{"formula": "Ba₂Cd", "sg": "I4/mmm, tetragonal", "measured": "volume = 46.23 Å³/atom (diffraction)", "xc": "r2SCAN", "average volume per atom [Å^3/atom]": 47.5}
{"formula": "Cs₂TlSb", "sg": "Imm2, orthorhombic", "xc": "HSE06", "calculated Eg [eV]": 0.55}
{"formula": "NaSnF₂Br", "sg": "P2₁/m, monoclinic", "xc": "HSE06", "calculated minimum direct band gap [eV]": 4.193, "direction-averaged hole mass mh (harmonic mean) [m_e]": 1.181}
{"formula": "InGa4As2Sb3", "sg": "R3m", "case": "(11-20) surface, 8.5 Å film", "xc": "LDA", "EA [eV]": 4.07}
{"formula": "Ru2NiAgAl6", "sg": "C2", "case": "Hg substituting for Al (site 4 of 6), 1 in 18", "xc": "r2SCAN", "DOS near EF (about ±0.4 eV) [states/eV per atom]": 0.229}
{"formula": "RbLiWO₄(100) surface", "sg": "I4̄, tetragonal", "case": "thickness t = 8.6 Å", "xc": "HSE06", "EA [eV]": 2.18}
{"formula": "ordered Ag₂Te₀.₅Se₂.₅", "sg": "I4/m, tetragonal", "case": "chlorine at the selenium position (Cl_Se) (next to 5 Ag and 1 Te), 1 out of 15", "xc": "r2SCAN+SOC", "DOS near EF (about ±0.4 eV) [states/eV per atom]": 0.431}
{"formula": "Ag₂Cu₃Al₈", "sg": "Cmmm, orthorhombic", "case": "neutral aluminum vacancy (V_Al) (11-fold site), 26 atoms per supercell, pure elements as reference", "xc": "LDA", "remark": "doubtful: it includes the strain energy of another functional's geometry", "formation enthalpy [eV]": 0.59}
{"formula": "BaAl2Te4", "sg": "P4/nbm", "case": "(101) surface, 13.1 Å film", "xc": "WC", "EA [eV]": 3.28}
{"formula": "In₃Ga₂Al₃P₈", "sg": "Pm, monoclinic", "case": "neutral oxygen at an interstitial site (Oᵢ), 32 atoms per supercell, pure elements as reference", "xc": "PBEsol", "formation enthalpy [eV]": -2.08}
{"formula": "V₅GaAl₂(100) surface", "sg": "I4/mmm, tetragonal", "case": "thickness t = 3.7 Å", "xc": "HISS", "remark": "doubtful: it includes the strain energy of another functional's geometry", "surface energy γ [J m-2]": 2.31}
{"formula": "Au₃Al₃SeS₅", "sg": "Cm, monoclinic", "xc": "MACE-MPA-0 (machine-learned potential)", "heat of formation [eV atom⁻¹]": -0.68}
{"formula": "anti-ThCr2Si2-type La₂BiO₂", "xc": "rev-vdW-DF2", "DOS near EF (about ±0.4 eV) [states/eV per atom]": 0.161}
{"formula": "β-BeO", "case": "arsenic at the beryllium position (As_Be), 1 out of 16", "xc": "PBEsol+SOC", "total magnetization of the cell [μB]": 0.998, "highest spin moment of any atom [μB]": 0.387, "magnitude of the largest atomic orbital magnetic moment [μB]": 0.019}
{"formula": "2H-NbSe₂", "case": "titanium at the niobium position (Ti_Nb), 1 out of 8", "xc": "rVV10", "DOS near EF (about ±0.4 eV) [states/eV per atom]": 0.660, "spin polarization around the Fermi energy [%]": -7.46, "total magnetization of the cell [μB]": 0.944, "highest spin moment of any atom [μB]": 0.345}
{"formula": "Sn2HgBi2", "sg": "P-1", "case": "(001) surface, 11.5 Å film", "xc": "r2SCAN", "remark": "doubtful: it includes the strain energy of another functional's geometry", "surface energy γ [J m-2]": 0.45}